Computed values

α-nitrogen (Pa-3), under uniaxial strain of -3.6% in the [110] direction / TASK (remark: doubtful) / harmonic mean of the directional hole effective masses: 8.251 m0
AgAl6Sn (P4/mmm) / PET-MAD-S 1.6 (machine-learned potential) / stiffness matrix element C44: 22.16 GPa / Poisson's ratio from the Hill-averaged bulk and shear moduli: 0.373 / longitudinal sound velocity vl (polycrystalline): 4.914 km/s / polycrystalline shear wave velocity: 2.210 km/s / θD^el: 287.0 K
aluminum tetraoxycarbide (Al4CO4) (Cmc21), [010]–[100] shear strain: +2.25% / GGA-PBEsol / median photon energy of the optical transitions: 8.780 eV / total energy per atom referenced to zero strain: 1.161 meV/atom / shear component of the stress tensor: 1.367 GPa
C1 Cd1 Mn1 Sc2 (P4/mmm) / GAM / calculated bandgap: 0.00 eV
Ge1 O6 Sn2 Zn3 (P4mm) / r²SCAN+rVV10 / CBM effective mass: 0.64 m0
urea phase IV (CH4N2O), at 1 GPa / vdW-DF3-opt2 / CBM effective mass: 1.98 m0
chalcopyrite silver aluminum telluride / r²SCAN / average volume per atom: 30.7 Å3/atom; vs measured: volume 29.31 Å³/atom (diffraction)
In1 Ta8 (I4/mmm) / MACE-MPA-0 (machine-learned potential) / stiffness matrix element C44: 65.03 GPa / Poisson's ratio from the Hill-averaged bulk and shear moduli: 0.382 / longitudinal sound velocity vl (polycrystalline): 4.029 km/s / polycrystalline shear wave velocity: 1.758 km/s / θD^el: 223.1 K
ordered Ba0.5Sr0.5Cr2O4 (P-31m) / BEEF-vdW / calculated bandgap: 0.00 eV
Al1 Co4 U1 (F-43m) / GGA-PBEsol (remark: without LO-TO splitting) / highest-frequency Γ mode without LO–TO splitting: 386 cm-1
Hf7 In1 (Cmmm), at 3 GPa / SevenNet-l3i5 (machine-learned potential) / average volume per atom: 21.5 Å3/atom
Sc4Fe3Pd (Cmmm), on the lattice of Sc4Ru3Pd / r²SCAN / total magnetic moment per atom: 0.50 μB per atom
InSiO3 (P-31m), -2% uniaxial strain along [1-100] / HSE / ⟨ε⊥⟩: 0.614 %
Mg2La3AlO8 (Amm2) / GGA-PBEsol / average volume per atom: 12.7 Å3/atom
Al4TeSe5 (C2) / GGA-PBEsol / enthalpy of formation: -0.71 eV/atom
Al1 In2 Mn5 (I4/mmm) / rVV10 / total magnetic moment per atom: 1.27 μB per atom
As3 Ga7 Sb4 (R3) / r²SCAN / lattice constant a: 11.10 Å / c lattice constant: 10.28 Å / ρ_calc: 5.450 g/cc / average nearest-neighbour interatomic distance: 2.526 Å
InFeGaF6 (C2), spins parallel / PBEsol+U (remark: doubtful: the cell isn't fully relaxed) / average volume per atom: 16.2 Å3/atom
Mo1 N2 Nb1 (P-3m1) / SCAN / density of states N(E) averaged over approximately EF ± 0.2 eV: 0.399 states/eV per atom / average Fermi velocity: 6.057 10⁵ m/s
ordered GaSe0.5S0.5 (Cm) / TASK / CBM effective mass: 0.34 m0
Ni7 Zn3 (C2/m), NM calculation / DFT-LDA / density of states N(E) averaged over approximately EF ± 0.4 eV: 1.189 states/eV per atom
Pd3C (P6322) / vdW-DF2 / average volume per atom: 14.7 Å3/atom
C18H12F4 (P-1) / r²SCAN+D3(BJ) / lattice constant a: 6.708 Å / unit-cell edge length b: 7.269 Å / c lattice constant: 7.344 Å / ρ_calc: 1.505 g/cc / average nearest-neighbour interatomic distance: 1.165 Å; vs measured: a = 6.752, b = 7.414, c = 7.515 Å (single crystal, 183 K, single-crystal X-ray diffraction, on the paper's own axes)
Mn1 Pd6 V1 (P4/mmm) / OFR2 / total magnetic moment per atom: 0.61 μB per atom
UAsTe (P4/nmm) / MACE-MPA-0 (machine-learned potential) / polycrystalline shear modulus in the Voigt-Reuss-Hill approximation: 36.27 GPa / Young's modulus (Voigt–Reuss–Hill average): 92.74 GPa / stiffness matrix element C11: 115.4 GPa / stiffness matrix element C12: 64.63 GPa / stiffness matrix element C13: 50.57 GPa / stiffness matrix element C33: 81.83 GPa
Mn1 S2 Te1 (R-3m), +2% (0001) biaxial strain / GGA-PBEsol / M_orb for the most magnetic atomic species: 0.008 μ_B / total energy per atom referenced to zero strain: 7.147 meV/atom / mean in-plane normal stress in the tension-positive convention: 2.903 GPa
O8 Se3 Te1 (Pm) / r²SCAN+D3(BJ) / average volume per atom: 14.2 Å3/atom
cubic K2SnCl6 (Fm-3m), -1% biaxial strain in the (001) plane / r²SCAN / ρ_calc: 2.750 g/cc / average nearest-neighbour interatomic distance: 2.675 Å / smallest first-neighbour distance of tin: 2.436 Å / longest center-to-vertex distance in the Sn coordination polyhedron: 2.446 Å / εzz (z normal to the (001) plane): 1.017 %; vs measured: unstrained K2SnCl6 (cubic, Fm-3m): density 2.71 g/cm³
Ti2Mn2Ir2GaAl (P-4m2), on the lattice of Ti2Mn2Co2GaAl / DFT-LDA / density of states N(E) averaged over approximately EF ± 0.2 eV: 0.829 states/eV per atom / spin polarization ratio near the Fermi energy: -61.03 % / maximum local spin moment: 0.798 μ_B / magnetocrystalline anisotropy energy (positive for an easy axis): 0.000 meV/atom / magnetocrystalline anisotropy energy per unit volume (positive values favor an easy axis): 0.005 MJ/m³ / M_orb for the most magnetic atomic species: 0.073 μ_B
As1 Mn1 Ni2 (P4/mmm) / PBEsol+DMFT / highest long-lived on-site d-electron moment in the paramagnetic (PM) phase: 2.921 μ_B / largest instantaneous d-shell magnetic moment: 3.217 μ_B
Cd1 O4 Sc2 (Fd-3m), at 4 GPa / r²SCAN (remark: doubtful) / harmonic mean of the directional hole effective masses: 0.938 m0
Hf2 In1 N1 (R-3m), under uniaxial strain of -1% in the [11-20] direction / r²SCAN / c lattice constant: 22.37 Å / ρ_calc: 12.16 g/cc / average nearest-neighbour interatomic distance: 2.445 Å / smallest first-neighbour distance of nitrogen: 2.231 Å / longest center-to-vertex distance in the N coordination polyhedron: 2.244 Å / ⟨ε⊥⟩: 0.244 %